DFT results

Crystal, Space group, System, Method, Remark, Result, measured
tetragonal Na2Li2SeTe, No. 99, -, DFT (PBEsol), -, theoretical direct band gap 1.534 eV, -
tetragonal In2CuAgTe4, No. 121, under biaxial strain of -2% in the (001) plane, N12, -, mean atomic volume 31 Å^3/atom, -
BeCd2Zn5Se8, R3m, -, DFT (PBEsol), -, electron band mass 0.09 m₀, -
orthorhombic MoNb3Si2Ge2, No. 25, -, HSE06 hybrid DFT, -, theoretical band gap Eg 0.0 eV, -
orthorhombic boron phosphide, No. 42, -, vdW-DF3-opt2, -, mean atomic volume 16 Å^3/atom, BP (F-43m): volume 11.68 Å³/atom (diffraction)
rhombohedral In2B5N6P, No. 160, -, PET-MAD-S 1.6 (machine-learned potential), -, mean atomic volume 9 Å^3/atom, -
hexagonal SnLu2, No. 194, -, SG4, -, formation energy per atom -0.6 eV atom⁻¹, -
hexagonal ordered Cd0.5Zn0.5Se, No. 186, -, mBJ, -, theoretical direct band gap 2.100 eV, "Cd0.5Zn0.5Se (alloy, F-43m): band gap 2.1 eV (experimental value quoted from Adachi's 2009 compilation)"
hexagonal Si5C, No. 187, "-3% [1-100] uniaxial strain, lateral dimensions fixed", DFT (PBEsol), without LO-TO splitting, highest Γ-point phonon frequency 726 1/cm, -
tetragonal Hg2GeSiAs4, No. 82, -, optB88-vdW, -, lowest zone-centre optic mode frequency (negative when imaginary) 27.76 1/cm, -
tetragonal Pd5CuTi2, No. 139, under biaxial strain of -2.4% in the (001) plane, r2SCAN meta-GGA, doubtful: two programs disagree under PBEsol, DOS within ~0.2 eV of EF 0.669 states/eV per atom, -
rhombohedral Mo3Nb2, No. 166, -, HSEsol, -, DOS within ~0.2 eV of EF 0.432 states/eV per atom, -
orthorhombic cobalt monosilicide, No. 62, -, r2SCAN+SOC, -, DOS within ~0.2 eV of EF 0.478 states/eV per atom, -
ZnTe, F-43m, +1% uniaxial strain along [111], DFT (PBEsol), -, mean atomic volume 28 Å^3/atom, unstrained ZnTe (F-43m): volume 28.08 Å³/atom (diffraction)
β-mercury sulfide, No. 216, -, AM05, -, mean atomic volume 26 Å^3/atom, volume 25.05 Å³/atom (diffraction)
orthorhombic Cs2P2SO5, No. 44, -, HSE06 hybrid DFT, -, theoretical band gap Eg 5.6 eV, -